Computed values

trigonal cesium hexachlorozirconate (Cs2ZrCl6) in P-3m1, no. 164
functional: HSE12+SOC
computed band gap: 5.48 eV
measured: Cs2ZrCl6 (Fm-3m): optical gap 4.77 eV (nanostructure, UV-visible absorption onset)

zinc-blende Si0.5Ge0.5 in F-43m, no. 216, -1.2% (110) biaxial strain
functional: HSE06
computed band gap: 1.00 eV
measured: Si0.5Ge0.5 (alloy, amorphous): optical gap 1.45 eV (film, hydrogenated a-Si,Ge:H, about 50 at.% Ge, glow discharge, Tauc plot)

tetragonal silver tungsten sulfide (Ag2WS4) in I-42m, no. 121, [100] axis strained uniaxially by +1%
functional: r2SCAN+rVV10
computed band gap: 1.43 eV

trigonal KLiMgTe2 in P3m1, no. 156
functional: HSE06
computed band gap: 2.65 eV

cubic InO6Sr2Ta in Fm-3m, no. 225
functional: HSE06
computed band gap: 5.98 eV
measured: InO6Sr2Ta (P21/c): band gap 3.84 eV (powder, diffuse reflectance)

shandite-type In2Ni3Se2, at 16 GPa
functional: r2SCAN+SOC
computed band gap: 0.00 eV

orthorhombic Ag10AuPt in Fmmm, no. 69, +3% (100) biaxial strain, out-of-plane dimension fixed
functional: HSEsol
computed band gap: 0.00 eV

orthorhombic indium monosulfide (InS) in Pnnm, no. 58, +1% (001) biaxial strain
functional: vdW-DF2
computed band gap: 1.12 eV
measured: unstrained InS (orthorhombic, Pnnm): band gap 1.9 eV

cubic FeGa2 in Fm-3m, no. 225
functional: HSEsol
remark: not the ground state; doubtful
computed band gap: 0.00 eV

Ti2TaAl3 in P2/m
functional: HSE12+SOC
computed band gap: 0.00 eV

AlB2-type tungsten diboride
functional: LDA (VWN)
computed band gap: 0.00 eV
measured: WB2 (P63/mmc): band gap 0 eV (metallic, no gap)

trigonal F6InNaSn in P312, no. 149, +1% (0001) biaxial strain, out-of-plane dimension fixed
functional: PBEsol
computed band gap: 2.89 eV

monoclinic Co2Fe3 in C2/m, no. 12
functional: rev-vdW-DF2
computed band gap: 0.00 eV

rhombohedral AuLaO3 in R-3c, no. 167, same cell size and shape as LaCuO3
functional: r2SCAN
computed band gap: 0.00 eV

Ti4MoWAl6 in C2/m, +0.8% uniaxial strain along [010]
functional: r2SCAN
computed band gap: 0.00 eV

cubic CuMn3 in Pm-3m, no. 221
functional: HISS
computed band gap: 0.00 eV

trigonal AlF4Ga3Se4 in P3m1, no. 156, same cell size and shape as AlGa3S4F4
functional: LDA
computed band gap: 2.78 eV

RbKAu2SeS in Amm2, +1% biaxial strain in the (001) plane, other dimensions held
functional: HSE06
computed band gap: 2.85 eV

orthorhombic C2NbTi in Pmmn, no. 59
functional: r2SCAN+SOC
computed band gap: 0.00 eV

tetragonal ordered HgS0.8Te0.2 in I-4m2, no. 119
functional: HISS
computed band gap: 0.31 eV

tetragonal MoV2 in I4/mmm, no. 139
functional: HSE06
computed band gap: 0.00 eV

tetragonal Bi2In4PSb in I-4, no. 82
functional: HSEsol
computed band gap: 0.00 eV

tetragonal AgCd2GaSe4 in I-42m, no. 121
functional: HSE06
computed band gap: 1.43 eV
measured: AgCd2GaSe4 (Pmn21): band gap 1.7 eV (293 K, optical absorption edge)

triclinic Br4GaHg in P-1, no. 2, at 4.5 GPa
functional: r2SCAN+D3(BJ)
computed band gap: 2.71 eV